DFT results

According to MACE-MPA-0 (machine-learned potential), Pb$_2$ZrNbO$_6$ in P4mm (remark: without LO-TO splitting) has a top optical phonon of 712 cm-1.
According to PBEsol, RuO$_2$ in P4$_2$/mnm ((001) in-plane biaxial strain of +1.2%) has a density of states within about 0.2 eV of the Fermi level of 0.609 states/eV per atom, an energy relative to the unstrained cell of 3.547 meV/atom and a mean in-plane stress, positive in tension of 4.767 GPa.
According to PBEsol, Al$_5$B$_2$P$_7$ in Imm2 ((001) in-plane biaxial strain of +1.5%) has a calculated band gap of 0.73 eV.
According to r2SCAN, Ti$_9$Nb in P-6m2 (external pressure of 10 GPa) has a change in volume of -6.916 %.
According to optB88-vdW, PtSSe in C2/m (remark: doubtful) has a density of states within about 0.2 eV of the Fermi level of 0.064 states/eV per atom.
At the PBE level, Ni$_2$Cu$_3$Al in Pm (+2.4% biaxial strain in (001), no Poisson relaxation) shows a density of states within about 0.4 eV of the Fermi level of 0.785 states/eV per atom, a spin polarisation near the Fermi level of -28.71 %, a largest spin moment on one atom of 0.415 μB, an energy relative to the unstrained cell of 13.58 meV/atom and a mean in-plane stress, positive in tension of 7.213 GPa.
According to r2SCAN, tetragonal TlInTe$_2$ has a melting point of 898.5 K. Experiment gives it a melting point of 1045 K.
At the LAK level, double perovskite MgBa$_2$TeO$_6$ shows a mean electron mass of 0.37 m_e.
At the PBE level, Li$_6$ZnCl$_8$ in Fm-3m (remark: doubtful: it includes the strain energy of another functional's geometry) shows an energy of formation of -1.68 eV/atom.
At the vdW-DF2 level, matlockite (PbFCl) in P4/nmm shows a volume of 22.5 Å³/atom. As measured, it has a volume of 20.32 Å³/atom (diffraction).
At the optB88-vdW level, CrP in P63/mmc shows a density of states within about 0.2 eV of the Fermi level of 0.632 states/eV per atom and a mean Fermi velocity of 3.368 10⁵ m/s.
At the MACE-MPA-0 (machine-learned potential) level, Ni6GeSi2 in P-62m shows a shear modulus (Hill average) of 75.81 GPa, a Young's modulus (Hill average) of 201.1 GPa, an elastic constant C11 of 314.7 GPa, an elastic constant C12 of 164.7 GPa, an elastic constant C13 of 154.6 GPa and an elastic constant C33 of 209.4 GPa.
According to LDA+U, SnOS in P4/nmm has a calculated band gap of 0.00 eV.
At the PET-OMat-S (machine-learned potential) level, ZrTiGe$_2$Si$_2$ in F222 shows a volume of 16.4 Å³/atom.
According to PBE, TiO2(B) in C2/m (-1.6% biaxial strain in the (001) plane) has a volume of 12.0 Å³/atom. Experiment gives unstrained TiO2 (P42/mnm) a volume of 10.39 Å³/atom (300 K, diffraction).
According to PBEsol, HfGeSi2O8 in Cmm2 has a mean electron mass of 0.44 m_e.